Simulation summary

HfPt6Ag [R3m]; r2SCAN meta-GGA; calculated band gap: 0.0 eV
monoclinic dysprosia [No. 12]; HSE06 hybrid DFT (remark: 4f levels left out); calculated band gap: 5.6 eV [expt.: Dy2O3 (Ia-3): band gap = 5.0 eV]
HfSn2O6 [P42/mnm]; HSE06 hybrid DFT; calculated band gap: 4.2 eV
SrSiN2 [P21/c]; HSE06 hybrid DFT; calculated band gap: 4.1 eV [expt.: band gap = 4.2 eV (powder, diffuse reflectance)]
Al22GdO34 [No. 2]; HSE06 hybrid DFT; calculated band gap: 1.5 eV
NiNb3F18 [P-1]; HSE06 hybrid DFT; calculated band gap: 3.3 eV
GeSe4Sr3 [No. 217]; r2SCAN+rVV10; calculated band gap: 2.6 eV
Y2Te3 (yttrium sesquitelluride) [No. 166]; DD-RSH-CAM with spin-orbit coupling; calculated band gap: 1.4 eV
AgAu2Se4Ta [No. 111]; HSE06 hybrid DFT; calculated band gap: 1.5 eV
Ba5Cl10O8Si4 [No. 164]; HSE06 hybrid DFT; calculated band gap: 5.7 eV
BiKO6PbTe [No. 1]; HSE06 hybrid DFT; calculated band gap: 3.7 eV
KO3TiTl [No. 57]; HSE06 hybrid DFT; calculated band gap: 3.4 eV
BeCdS4Zn2 [No. 31]; HSE06 hybrid DFT; calculated band gap: 3.5 eV
Mg9Zn8Mn8O25 [I4/mmm]; HSE06 hybrid DFT; calculated band gap: 2.6 eV
ErNaO8Pd6 [No. 200]; r2SCAN meta-GGA (remark: 4f levels left out); calculated band gap: 0.0 eV
B4Co4Lu [No. 137]; r2SCAN meta-GGA; calculated band gap: 0.0 eV
PbLu15W7TcO48 [P1]; r2SCANh; calculated band gap: 1.8 eV
Ta5Nb4Mo3B4C8 [Amm2]; r2SCAN meta-GGA; calculated band gap: 0.0 eV
GaS (gallium(II) sulfide) [No. 58]; HSE06 hybrid DFT; calculated band gap: 2.6 eV [expt.: GaS (2H beta layered hexagonal, P63/mmc): band gap = 2.58 eV (300 K, optical absorption)]
S7Se2 [No. 144]; HSE06 hybrid DFT; calculated band gap: 2.8 eV
Ba3GeNb32O56 [No. 1]; r2SCAN meta-GGA; calculated band gap: 0.3 eV
chalcopyrite CaGeN2; HSE06 hybrid DFT; calculated band gap: 4.0 eV
B12Ca2O21Sr [No. 6]; DD-r2SCANH with spin-orbit coupling; calculated band gap: 10.7 eV
NaBiS2 (sodium bismuth sulfide) [No. 15]; HSE06 with spin-orbit coupling; calculated band gap: 0.4 eV [expt.: NaBiS2 (alloy, Fm-3m): band gap = 1.4 eV (nanostructure, optical absorption)]
As2CdLi2Sr [No. 156]; G0W0 with spin-orbit coupling; calculated band gap: 1.1 eV
BiAuO2 [P21/m]; HSE06 with spin-orbit coupling; calculated band gap: 1.6 eV
CHgTi2 [No. 164]; r2SCAN meta-GGA; calculated band gap: 0.0 eV
HfV2O7 (hafnium pyrovanadate) [No. 194]; HSE06 hybrid DFT; calculated band gap: 4.0 eV
F24K4RuSb3 [No. 47]; HSE06 hybrid DFT; calculated band gap: 3.9 eV
AgBa3FO6W [No. 4]; r2SCAN meta-GGA; calculated band gap: 2.6 eV
Al4O2(BO4)(BO3) [Cmc21]; DD-r2SCANH; calculated band gap: 9.0 eV
AlC29NSi29 [No. 8]; HSE06 hybrid DFT; calculated band gap: 3.2 eV